DFT results

TaC (P63/mmc) (at 10 GPa) was studied in DFT-PBE, where its volume equals 11.4 Å³/atom. Measurements on TaC (Fm-3m) at ambient pressure find a volume of 11.04 Å³/atom (diffraction). cubic PbTiO3 (Pm-3m) was studied in DFT (r2SCAN), where its volume equals 12.2 Å³/atom. As measured, PbTiO3 (P4mm) has a volume of 12.63 Å³/atom (diffraction). Within DFT-PBEsol, Sn4Pd (Ccce) is found to have a volume of 23.6 Å³/atom. Experiment gives it a volume of 23.55 Å³/atom (diffraction). Within DFT (r2SCAN), Sn3C2Ge (P3m1) is found to have a volume of 20.5 Å³/atom. Ru2TaTi (P4/mmm) was studied in DFT-PBEsol, where its volume equals 14.8 Å³/atom. InTlCs2F6 (Fm-3m) was studied in DFT-PBEsol, where its volume equals 20.8 Å³/atom. SD-Li2PNO2 (+1% (010) biaxial strain) was studied in revPBE+D3(BJ), where its volume equals 9.5 Å³/atom. Within DFT-PBEsol, BiSbO4 (P-1) (at 5 GPa) is found to have a volume of 12.9 Å³/atom. Experimentally, BiSbO4 (C2/c) at ambient pressure has a volume of 12.86 Å³/atom (293 K, diffraction).